DFT results

At the AM05 level, zircon-type gadolinium vanadate shows a spin moment of Gd of 6.82 μB.

According to rev-vdW-DF2, zinc-blende beryllium sulfide has a formation energy of -1.18 eV per atom. In experiments on it, the formation enthalpy is -233 kJ/mol (298 K, thermochemical tables).

At the vdW-DF3-opt2 level, cubic iron germanide shows a formation energy of -0.11 eV per atom.

At the revPBE+D3 level, lime (CaO) (remark: without LO-TO splitting) shows a highest zone-center phonon of 280 cm⁻¹. In the lab, it shows a highest zone-centre phonon of 311 cm⁻¹.

At the PET-OMATPES (a learned potential that was trained on r2SCAN), at its own relaxed structure and not DFT's level, monoclinic tungsten tetrachloride in C2/m, #12 shows a formation energy of -1.05 eV per atom. As measured, it has a formation enthalpy of -0.918 eV/atom (298 K).

According to DFT-LDA, tetragonal strontium carbide has a formation energy of 0.11 eV per atom. As measured, it has a formation enthalpy of -84.5 kJ/mol, or -0.292 eV/atom (tetragonal, 298 K).

According to PBE+D3, KTP-type rubidium titanyl arsenate has an electronic permittivity of 3.87.

At the r2SCAN0 level, CaC2-type barium peroxide shows a static dielectric constant of 12.8. When BaO2 (I4/mmm) is measured, the static permittivity is 10.7 (298 K, at 2 MHz).

According to r2SCAN meta-GGA, Heusler Rh2MnGe in Fm-3m has a lattice constant a of 6.046 Å. In the lab, it shows a = 5.993 Å (L21, 298 K).

At the r2SCAN0 level, orthorhombic K4Nb2S11 in Pca21, #29 shows a calculated band gap of 3.21 eV.

According to revPBE+D3, zircon-type ytterbium phosphate has a magnetic moment of 0.17 μB per atom.

At the r2SCAN+D3 level, monoclinic gallium(III) sulfide in Cc, #9 shows a lattice constant a of 11.129 Å, a lattice constant b of 6.398 Å, a lattice constant c of 7.022 Å and a cell angle β of 121.06 degrees. When Ga2S3 (Cc) is measured, a = 11.127, b = 6.412, c = 7.038 Å (monoclinic alpha'-Ga2S3, 300 K, powder XRD, on the paper's own axes).

According to revPBE+D3, zinc-blende magnesium sulfide has a lattice constant a of 5.600 Å. When it is measured, a = 5.62 Å (zincblende).

According to evGW0, wurtzite CdS in P63mc (on the r2SCAN+rVV10 structure) has a calculated least direct gap of 2.63 eV. Measurements on it find a band gap of 2.58 eV (at 1.3 K).

At the DFT-LDA level, orthorhombic CsYCdSe3 in Cmcm, #63 shows a volume of 29.1 Å³ per atom. As measured, it has a volume of 30.91 Å³/atom (153 K, diffraction).

At the PBE+D3 level, RTP (rubidium titanyl phosphate) shows an isotropic shear modulus of 50.6 GPa, an isotropic Young's modulus of 126 GPa, an isotropic Poisson's ratio of 0.247, an elastic constant C11 of 154 GPa, an elastic constant C12 of 41.3 GPa and an elastic constant C13 of 45.8 GPa.

At the r2SCAN0 level, tetragonal BiOI in P4/nmm (remark: the highest polar mode's) shows a TO phonon at Γ of 477 cm⁻¹.

According to PBE0, cubic boron nitride (remark: of the electrons alone, at long wavelengths) has a refractive index of 2.09 and a birefringence of 0.000. Experimentally, it has a refractive index of 2.117 (zincblende, nominally at 540-590 nm). Experimentally, BN (hexagonal layered (hBN), P63/mmc) has a size of the birefringence of 0.9 (single crystal, at 250 nm, optically negative, imaging spectroscopic ellipsometry).

According to r2SCAN+rVV10, eulytine-type bismuth germanate has a lattice constant a of 10.467 Å. Measurements on it find a = 10.513 Å (X-ray diffraction).

According to optB88-vdW, rutile SnO2 in P42/mnm has a bulk modulus of 181 GPa. Experimentally, it has a bulk modulus of 212.3 GPa (single crystal, 298 K, ultrasonic pulse superposition).

At the r2SCAN+U level, orthorhombic dicalcium cuprate in Immm, #71 shows a volume of 12.4 Å³ per atom. As measured, it has a volume of 12.56 Å³/atom (diffraction).

At the PBE+D3 level, rhombohedral CuSiO3·H2O in R-3, #148 shows a formation energy of -1.54 eV per atom. Measurements on it find a formation enthalpy of -324.8 kcal/mol for CuSiO3(H2O) (dioptase).

According to r2SCAN+U, monazite cerium(III) phosphate has a volume of 12.6 Å³ per atom. When it is measured, the volume is 12.48 Å³/atom (diffraction).

According to r2SCAN+D3, tetragonal LiBa4Ga5Se12 in P-421c, #114 has a volume of 27.5 Å³ per atom. In experiments on LiBa4Ga5Se12 (P-421c), the volume is 27.35 Å³/atom (93 K, diffraction).